Calculated properties

SrSeO3 (P21/c, No. 14) was studied in HSE06, where its computed least direct gap equals 5.95 eV.

Hf3N4 (C2/c, No. 15) was studied in r2SCAN, where its computed least direct gap equals 1.46 eV. Measurements on Hf3N4 (cubic Th3P4 type, I-43d) find a band gap of 1.8 eV (nearly direct; spectroscopy combined with theory, soft X-ray spectroscopy).

Within HSE06, Pt4BaP6 (R-3, No. 148) is found to have a computed least direct gap of 1.59 eV and a computed band gap with spin-orbit coupling of 1.39 eV.

LiRbO (Pnma, No. 62) was studied in HSE06, where its computed least direct gap equals 3.29 eV, its computed band gap with spin-orbit coupling equals 3.28 eV, its density equals 3.35 g/cm³ and its energy above competing phases equals -10 meV/atom.

Within HSE06, InOF (P63mc) is found to have a computed least direct gap of 3.50 eV and a computed band gap with spin-orbit coupling of 3.26 eV.

Within HSE06, TaLa3Se3S4 (P63, No. 173) is found to have a computed least direct gap of 2.02 eV.

CsCuNpS3 (Cmcm) was studied in HSE06, where its computed least direct gap equals 2.04 eV and its computed band gap with spin-orbit coupling equals 1.90 eV.

InBr (Fm-3m, No. 225) was studied in HSE06, where its computed least direct gap equals 1.95 eV, its computed band gap with spin-orbit coupling equals 1.92 eV, its density equals 4.29 g/cm³ and its energy above competing phases equals 26 meV/atom. When InBr (Cmcm) is measured, the smallest direct gap is 2.33 eV (2 K, polarised reflection) and the band gap is 2.13 eV (single crystal, 2 K, wavelength-modulated absorption). When InBr (orthorhombic, Cmcm) is measured, the density is 4.96 g/cm³.

Within HSE06, MgCaSbBr (P63mc, No. 186) is found to have a computed least direct gap of 2.49 eV.

Within HSE06, Pd3NaAsP5 (Cc, No. 9) is found to have a computed least direct gap of 1.17 eV.

Ag2BaSiO4 (I222, No. 23) was studied in HSE06, where its computed least direct gap equals 3.25 eV and its computed band gap with spin-orbit coupling equals 2.03 eV.

TaBa3RbO6 (R-3c, No. 167) was studied in HSE06, where its computed least direct gap equals 5.11 eV.

Within HSE06, CrPb2O4 (P42/mbc, No. 135) is found to have a computed least direct gap of 0.87 eV.

Within HSE06, ZrAg2Cl6 (P42/mnm, No. 136) is found to have a computed least direct gap of 3.42 eV.

layered perovskite Ti2La2O7 (P21, No. 4) was studied in HSE06, where its computed least direct gap equals 4.50 eV. Measurements on it find a band gap of 4.05 eV (layered perovskite, powder, UV-Vis diffuse reflectance).

Within HSE06, BiSbF7 (P1, No. 1) is found to have a computed least direct gap of 5.18 eV, a computed band gap with spin-orbit coupling of 4.74 eV, a density of 4.67 g/cm³ and an energy above competing phases of 26 meV/atom.

Ca2OSe (Pmmm, No. 47) was studied in HSE06, where its computed least direct gap equals 2.68 eV and its computed band gap with spin-orbit coupling equals 2.64 eV.

Sr5NaGeSe5 (Cm, No. 8) was studied in HSE06, where its computed least direct gap equals 1.94 eV and its computed band gap with spin-orbit coupling equals 1.91 eV.

RbSb (P21/c, No. 14) was studied in HSE06, where its computed least direct gap equals 1.23 eV and its computed band gap with spin-orbit coupling equals 1.14 eV. In the lab, RbSb (P212121) shows a band gap of 0.88 eV.

Within HSE06, Bi8Ge3O18 (P1) is found to have a computed least direct gap of 3.70 eV.

Within HSE06, Ga3Sc2Y3O12 (Ibca, No. 73) is found to have a computed least direct gap of 5.82 eV.

Within HSE06, NiSrO2 (C2/c, No. 15) is found to have a computed least direct gap of 3.74 eV and a computed band gap with spin-orbit coupling of 3.74 eV.

Within HSE06, BeZnO2 (I-42d, No. 122) is found to have a computed least direct gap of 4.62 eV.

ZrRu2Ge (Fm-3m, No. 225) was studied in HSE06, where its computed least direct gap equals 0.72 eV, its computed band gap with spin-orbit coupling equals 0.62 eV, its density equals 10.11 g/cm³ and its energy above competing phases equals -147 meV/atom.

Within r2SCAN, ZrZn2K2OS4 (C2/m, No. 12) is found to have a computed least direct gap of 1.60 eV.

Within HSE06, orthorhombic SiS2 (Ibam, No. 72) is found to have a computed least direct gap of 4.21 eV.

Al6Na8Si6O25 (P23, No. 195) was studied in HSE06, where its computed least direct gap equals 2.43 eV.

Mg2TeSe (Pmmn) was studied in HSE06, where its computed least direct gap equals 2.29 eV and its computed band gap with spin-orbit coupling equals 1.76 eV.

Within HSE06, MgZnGa2Al2Te2Se6 (P-3m1) is found to have a computed least direct gap of 1.71 eV and a computed band gap with spin-orbit coupling of 1.47 eV.

Within r2SCAN+U, Ni3Zn2O8 (C2/m, No. 12) is found to have a computed least direct gap of 1.09 eV.

ZnMg3Se4 (Pmn21, No. 31) was studied in HSE06, where its computed least direct gap equals 3.39 eV.

MgB2S4 (P42/m, No. 84) was studied in HSE06, where its computed least direct gap equals 3.76 eV.